1. TaPtS4 (P2/m): PET-OMat-S (machine-learned potential) (remark: doubtful: it includes the strain energy of another functional's geometry) formation enthalpy -0.57 eV/atom
2. TiS2 (titanium disulphide), 2D form: HSE06 valence band maximum below the vacuum level 6.01 eV
3. MgPbS2 (No. 59), ε_[100] = -2%, uniaxial: LDA calculated min. direct gap 1.341 eV
4. cubic perovskite potassium trifluoronickelate, +1.6% (001) biaxial strain, out-of-plane dimension fixed: HSE06 (remark: doubtful) calculated band gap 0.00 eV [measured: unstrained KNiF3 (cubic perovskite, Pm-3m): band gap = 6.2 eV (approximate value)]
5. MoSSe (No. 187), ε_[11-20] = -0.5%, uniaxial: optB88-vdW reciprocal of the direction-averaged inverse hole effective mass 0.788 m0
6. Cs3ZnBr5 (I4/mcm), -4.5% biaxial strain in the (001) plane: PBEsol E_strained − E_unstrained 8.289 meV/atom, ⟨σ∥⟩ (tension positive) -0.812 GPa
7. PdSSe (No. 14), +1% isotropic strain within the (001) plane: r2SCAN calculated band gap 0.00 eV [measured: unstrained PdSSe (alloy, Pbca): band gap = 0.65 eV]
8. SnSe (tin(II) selenide), 2D form: r2SCAN minimum optical phonon frequency ω_min at the Γ point (imaginary modes negative) 49.83 cm^-1
9. GaInS3 (No. 12), -2% isotropic strain within the (100) plane: PBE longest center-to-vertex distance in the Ga coordination polyhedron 2.316 Å, perpendicular strain ε⊥ along the (100) normal 6.047 %
10. zinc-blende Si0.5Ge0.5, +2% strain along the [111] axis, no transverse cell relaxation: PBEsol average nearest-neighbor distance 2.417 Å, minimum first-shell distance around Si 2.417 Å, longest center-to-vertex distance in the Si coordination polyhedron 2.439 Å
11. AlGa3In2N6 (No. 8), +1.5% isotropic strain within the (001) plane: HSE06@PBE calculated band gap 2.10 eV
12. Al4SeS3 (P3m1), on the lattice of Ga4SeS3: HSE06@PBE calculated min. direct gap 3.048 eV
13. epsilon-dititanium nitride, ε_[100] = -1.5%, uniaxial: PBE c-axis lattice parameter 3.037 Å, density ρ 4.922 g/cc, average nearest-neighbor distance 2.076 Å, minimum first-shell distance around Ti 2.076 Å, longest center-to-vertex distance in the Ti coordination polyhedron 2.078 Å, average strain perpendicular to the loading direction 0.510 % [measured: unstrained Ti2N (P42/mnm): a = 4.945, c = 3.034 Å (database), density = 4.913 g/cm³ (X-ray density)]
14. CGe3 (No. 115): PET-OMAD-S (machine-learned potential) minimum optical phonon frequency ω_min at the Γ point (imaginary modes negative) 117.7 cm^-1
15. Br3Cl3LaY (No. 174), +2.25% isotropic strain within the (0001) plane: PBE (remark: doubtful) effective mass of electrons 3.02 m0
16. B2CoFe3 (No. 42): PBEsol magnetization M 0.99 μ_B/atom